Calculated properties

rMS-RPBEl run on In4GaAsSb4 (R3m, rhombohedral) finished: volume = 33.2 Å^3/atom
AM05 run on hexagonal indium nitride finished: volume = 15.8 Å^3/atom; vs lab value: volume = 15.39 Å³/atom (diffraction)
DFT (r2SCAN) run on K2LiIrCl6 (I4/m, tetragonal) finished: volume = 23.4 Å^3/atom
SevenNet-l3i5 (machine-learned potential) run on AlGe2Sb (I-42d, tetragonal), cell parameters taken from GaGe2Sb (remark: without LO-TO splitting) finished: highest phonon wavenumber at q = 0 (without LO–TO splitting) = 305 cm-1
SevenNet-l3i5 (machine-learned potential) run on zinc metagermanate (Amm2, orthorhombic), [010] axis strained uniaxially by +3% finished: energy difference ΔE with respect to the unstrained lattice = 7.601 meV per atom, stress along the uniaxial loading direction (positive for tension) = 5.546 GPa
DFT (PBEsol) run on MgNbPt2 (Cmmm, orthorhombic) finished: theoretical electronic band gap = 0.00 eV
hybrid DFT (HSE06) run on CsAuMnTe2 (Cmme), on the lattice of CsAuHgTe2 finished: theoretical electronic band gap = 1.98 eV
DFT (PBEsol) run on CaAu2Sn2 (P2_1/m, monoclinic) finished: volume = 24.1 Å^3/atom
hybrid DFT (HSE06) run on ordered YGa0.5Al0.5 (P4/mmm, tetragonal) finished: bulk modulus B = 66 GPa
DFT (r2SCAN) run on ordered Zn0.5Cd0.5Se (P4/mmm, tetragonal) finished: E_form = -0.55 eV per atom
DFT (PBEsol) run on CsRbH2Cl4 (I422) finished: G_VRH = 5.89 GPa, Young's modulus E in the Hill approximation = 15.40 GPa, second-order elastic constant C11 = 20.76 GPa, second-order elastic constant C12 = 12.60 GPa, second-order elastic constant C13 = 8.62 GPa
hybrid DFT (HSE06) run on ordered Cd0.75Zn0.25Se (Amm2, orthorhombic), [010], [100] shear strain component = +2.4% finished: average nearest-neighbor distance = 2.567 Å, shortest Se–neighbor distance in the first coordination shell = 2.497 Å, longest Se–neighbour distance in the first coordination sphere = 2.675 Å
PET-OMat-S (machine-learned potential) run on AuCu4In (F-43m, cubic) finished: G_VRH = 26.67 GPa, Young's modulus E in the Hill approximation = 74.10 GPa, second-order elastic constant C11 = 140.1 GPa, second-order elastic constant C12 = 97.28 GPa, second-order elastic constant C44 = 30.91 GPa, Poisson's ratio (Voigt–Reuss–Hill average) = 0.389
DFT (r2SCAN) run on In3GaPSb3 (Amm2) finished: length of lattice vector a = 4.436 Å, lattice constant b = 8.938 Å, c-axis length = 12.61 Å, theoretical density = 5.385 g/cm^3, average nearest-neighbor distance = 2.669 Å, In–neighbour distance averaged over the 4 closest atoms = 2.762 Å
PET-OMAD-S (machine-learned potential) run on Hf3Ti3In2 (C222) finished: volume = 19.3 Å^3/atom
GFN1-xTB (tight binding) run on In3P2As (P-3m1, trigonal), [0001] axis strained uniaxially by +0.5% finished: energy difference ΔE with respect to the unstrained lattice = 0.156 meV per atom, stress along the uniaxial loading direction (positive for tension) = 0.301 GPa
DFT (r2SCAN) run on ordered Ag2Te0.5Se2.5 (I4/m, tetragonal) finished: theoretical electronic band gap = 0.00 eV
Stillinger-Weber (force field) run on Cd4Hg3S6Se (R3m, rhombohedral) finished: lowest ω_opt(Γ) (< 0 if imaginary) = 28.53 cm-1
DFT (r2SCAN) run on Ca2ScIO6 (R3, rhombohedral) finished: harmonic mean of the directional hole effective masses = 1.067 m_e
SevenNet-l3i5 (machine-learned potential) run on Lu2OSeF2 (R-3m) finished: volume = 14.8 Å^3/atom
PET-OMat-S (machine-learned potential) run on Nd3SrN (Pm-3m, cubic) finished: E_form = -0.35 eV per atom
r2SCAN-L run on BaSrN2Cl (P-1, triclinic) finished: density of states within about 0.4 eV of the Fermi energy = 0.424 states/eV per atom
WC run on ordered SrBr1.75Cl0.25 (Pm, monoclinic) (remark: doubtful: it includes the strain energy of another functional's geometry) finished: E_form = -2.31 eV per atom
DFT (r2SCAN) run on LaNiSb2 (P4/nmm), +0.5% biaxial strain in the (110) plane finished: out-of-plane strain normal to (110) = -0.395 %
hybrid DFT (HSE06) run on GaBAs2 (P-4m2, tetragonal), pressurized to 9 GPa finished: theoretical electronic band gap = 1.03 eV
DFT (PBEsol) run on CsNCO (R3m, rhombohedral) finished: theoretical electronic band gap = 4.26 eV
DFT (PBEsol) run on BaLa2Zn2 (Cmmm, orthorhombic) finished: density of states within about 0.2 eV of the Fermi energy = 1.215 states/eV per atom, G_VRH = 14.16 GPa, Young's modulus E in the Hill approximation = 35.59 GPa, Poisson's ratio (Voigt–Reuss–Hill average) = 0.257, longitudinal wave speed c_L in a polycrystal = 2.697 km/s, S-wave velocity of the polycrystalline material = 1.543 km/s
r2SCAN+rVV10 run on GaAl3SeTe5 (Pm), on the lattice of GaSb3SeTe5 finished: average nearest-neighbor distance = 2.585 Å, average of the 6 shortest interatomic distances from the Al site = 3.015 Å
PBEsol+D3(BJ) run on Na2AlH5 (P4/mmm) finished: E_form = -0.17 eV per atom
hybrid DFT (HSE06) run on BaInO6I (P312, trigonal) finished: theoretical electronic band gap = 4.23 eV
hybrid DFT (HSE06) run on ordered Sn0.5Ge1.5C (Cm, monoclinic), pressurized to 8 GPa finished: theoretical electronic band gap = 0.00 eV
DFT (r2SCAN) run on LiSrAs (P4/nmm, tetragonal) finished: lowest ω_opt(Γ) (< 0 if imaginary) = 91.77 cm-1